Calculated properties

Calculations on AlGa₃O₆ (space group R3) (biaxial ε_∥ = +3%, (0001) plane) with PET-OMat-S (machine-learned potential) yield an energy relative to the unstrained structure of 23.17 meV per atom and an average in-plane normal stress (+ tensile, − compressive) of 12.27 GPa. Calculations on NbSnSe4 (space group P-3m1) with PBE+D3(BJ) yield a mean atomic volume of 23 Å^3/atom. Calculations on Ta₃NbSe₁₆I₂ (space group F222) with PET-OMat-S (machine-learned potential) yield a heat of formation of -0.6 eV per atom. With WC, we obtain for Al2CS (space group R3m) a m_e* of 0.33 m_e. With PET-MAD-S 1.6 (machine-learned potential), we obtain for L12 LaPd₃ (biaxial ε_∥ = -3%, (001) plane) (remark: without LO-TO splitting) a top zone-centre optical mode of 168 cm^-1. Calculations on In₂PI (space group R3̄m) (under 4.5 GPa) with PBE yield a mean atomic volume of 26 Å^3/atom. Calculations on Ga2NI (space group P-6m2) with rVV10 yield a mean atomic volume of 23 Å^3/atom. With PBE, we obtain for In₂Ga₃P₄As (space group Imm2) (biaxial ε_∥ = +0.8%, (010) plane) a cell length a of 4.081 angstrom, a b-axis lattice constant of 4.032 angstrom, a unit cell dimension c of 29.00 angstrom, a ρ_calc of 4.438 g/cm3, an avg. NN distance r_NN of 2.471 angstrom and a shortest In–neighbor distance in the first coordination shell of 2.554 angstrom. With PBEsol, we obtain for Ni₄GeSi₃ (space group Pm) (biaxial ε_∥ = -1%, (001) plane) a cell length a of 5.129 angstrom, a b-axis lattice constant of 3.325 angstrom, a unit cell dimension c of 5.648 angstrom, a ρ_calc of 6.752 g/cm3, an avg. NN distance r_NN of 2.272 angstrom and a shortest Ge–neighbor distance in the first coordination shell of 2.316 angstrom. With PBE+D3(BJ), we obtain for AlB₃N₃P (space group Pmm2) (remark: doubtful) a m_h* (harmonic average over directions) of 0.454 m_e. Calculations on LiH₂OCl (space group Cmcm) (same cell size and shape as LiH₂OBr) with PBEsol (remark: doubtful) yield a m_h* (harmonic average over directions) of 1.832 m_e. In the lab, SrHfO3 (orthorhombic perovskite, Pnma) shows a density of 7.6 g/cm³. With r2SCAN, we obtain for SrHfO₃ (space group Cmcm) a cell length a of 8.114 angstrom, a b-axis lattice constant of 8.215 angstrom, a unit cell dimension c of 8.155 angstrom, a ρ_calc of 7.677 g/cm3, an avg. NN distance r_NN of 2.180 angstrom and a d_min(Hf–any atom) of 2.069 angstrom. With PBE, we obtain for MoNiSi (space group F4̄3m) a minimum optical phonon frequency ω_min at the Γ point (imaginary modes negative) of 234.2 cm^-1. Calculations on SrMn2O4 (space group C2/c) with PET-OMat-S (machine-learned potential) yield a Voigt–Reuss–Hill shear modulus of 38.37 GPa, an aggregate Young's modulus Y (VRH) of 101.9 GPa, an isotropic Poisson ratio (VRH) of 0.328, a polycrystalline longitudinal elastic wave velocity v_l of 5.672 km/s, a transverse elastic wave velocity in the polycrystal of 2.868 km/s and a Debye temperature (elastic) of 404.1 K. With MACE-MPA-0 (machine-learned potential), we obtain for Zr₂HfSiO₈ (space group Cmm2) (remark: without LO-TO splitting) a top zone-centre optical mode of 776 cm^-1. Calculations on an atomically thin sheet of SnSTe (under an in-plane biaxial strain of -0.5%) with PBE (remark: doubtful) yield a WF of 5.7 eV. With SevenNet-0 (machine-learned potential), we obtain for Pb₂TiSnO₆ (space group Amm2) a bulk modulus B of 73 GPa. With r2SCAN+D3(BJ), we obtain for Ti₄Se₃Te₅ (space group Pm) (same cell size and shape as Mo₄Se₃Te₅) a theoretical band-gap energy of 0.0 eV. Calculations on Pt₄Na₇Sb (space group R3) with PBEsol yield a ρ_calc of 5.752 g/cm3, an avg. NN distance r_NN of 2.725 angstrom, a cell length a of 9.431 angstrom, a unit cell dimension c of 11.95 angstrom and an average of the 4 shortest interatomic distances from the Na site of 2.980 angstrom. Calculations on Ti4ZnSiC2 (space group P-6m2) with PET-OMat-S (machine-learned potential) (remark: without LO-TO splitting) yield a top zone-centre optical mode of 633 cm^-1. With PBE+D3(BJ), we obtain for BiInSe2Te (space group R3m) a heat of formation of -0.3 eV per atom. With PBEsol, we obtain for RuFe₂Pd (space group P4/mmm) (remark: doubtful) a cell length a of 3.012 angstrom, a unit cell dimension c of 5.718 angstrom, a ρ_calc of 10.22 g/cm3, an avg. NN distance r_NN of 2.552 angstrom, a shortest Pd–neighbor distance in the first coordination shell of 2.592 angstrom and a maximum first-shell bond length around palladium of 3.012 angstrom. With PET-OMAD-S (machine-learned potential), we obtain for InGaZnO₄ (space group R3m) (biaxial ε_∥ = +2%, (0001) plane) a mean atomic volume of 12 Å^3/atom. With LDA, we obtain for MoCoSi (space group F4̄3m) an average band velocity magnitude at E_F of 1.846 10⁵ m/s. With r2SCAN, we obtain for Eu₃In₂O₅F₂ (space group I4/mmm) (same cell size and shape as Ba₃In₂O₅F₂) a total magnetic moment per atom of 1.7 Bohr magnetons per atom. Calculations on Hf₃TiN₄ (space group I4/mmm) (biaxial ε_∥ = +1.2%, (001) plane) with PBE yield a mean atomic volume of 11 Å^3/atom. Calculations on ScCrInC (space group P6̄m2) with PBE yield a D(E) averaged from about 0.2 eV below to about 0.2 eV above E_F of 0.770 states/eV per atom, a near-E_F spin polarization of 37.20 % and a largest on-site spin moment of 1.500 μ_B. Calculations on GaSc5N6 (space group P-6m2) with GW (G₀W₀@PBEsol) yield a theoretical minimum direct band gap of 2.383 eV. In the lab, CoF2 (P42/mnm) shows a volume of 11.69 Å³/atom (diffraction). Calculations on rutile CoF₂ with PET-OMat-S (machine-learned potential) (remark: not the ground state) yield a mean atomic volume of 12 Å^3/atom. Experiment gives GaN (P63mc) a = 3.19, c = 5.18 Å (hexagonal) and a density of 6.15 g/cm³ (298 K). With PBEsol, we obtain for wurtzite GaN (space group P63mc) a cell length a of 3.182 angstrom, a unit cell dimension c of 5.184 angstrom, a ρ_calc of 6.120 g/cm3, an avg. NN distance r_NN of 1.945 angstrom, a shortest Ga–neighbor distance in the first coordination shell of 1.945 angstrom and a maximum first-shell bond length around gallium of 1.952 angstrom. With MACE-MPA-0 (machine-learned potential), we obtain for Ti₆GaBSb (space group P6̄) (+0.5% uniaxial deformation along [0001]) an energy relative to the unstrained structure of 0.141 meV per atom and a uniaxial stress (+ tensile, − compressive) of 0.547 GPa. With HSE06@PBE, we obtain for GaAlSb₂ (space group Pm) a theoretical minimum direct band gap of 1.092 eV.